vacancy-ordered double perovskite Cs2PtBr6 (Fm-3m): theory against experiment

Band gap. Calculations give 2.37 eV with HSE06@PBE, 3.10 eV with PBE0, 3.36 eV with an optimally tuned hybrid with spin-orbit coupling, 1.21 eV with AM05, 1.42 eV with DFT-PBE, 2.26 eV with DFT-HSE06, 1.25 eV with DFT-PBEsol, 1.27 eV with PBEsol+U, 3.06 eV with PBE0@PBE, 1.00 eV with optB88-vdW, 1.66 eV with SCAN, 1.18 eV with DFT (LDA), 1.16 eV with LDA+SOC and 1.58 eV with DFT-r2SCAN. In the lab it is 1.88 eV (optical gap, powder).

Lattice constant a. Calculations give 10.8 Å with DFT-r2SCAN and 10.62 Å with DFT-PBEsol. In the lab it is 10.63 Å (K2PtCl6 type, cubic, X-ray powder diffraction) and 10.65 Å (K2PtCl6 type).